Simulation summary

GaAu₃Sb₂ (I4/mmm) by PET-OMat-S (machine-learned potential) -> bulk modulus K 67 GPa
Ag₂CaGe₂ (I4/mmm), -2% [110] uniaxial strain by OFR2 -> mean atomic volume 19.7 Å³ per atom [experiment: unstrained Ag2CaGe2 (I4/mmm): volume = 20.49 Å³/atom (diffraction)]
InPd₃Ca₂ (R3̄m) by DFT (PBEsol) -> lowest zone-center optical phonon frequency (negative if imaginary) 76.56 cm-1
ordered Co₂Al₂Si₀.₅Ge₀.₅ (C2/m) by N12 -> density of states N(E) averaged over approximately EF ± 0.4 eV 0.596 states/eV per atom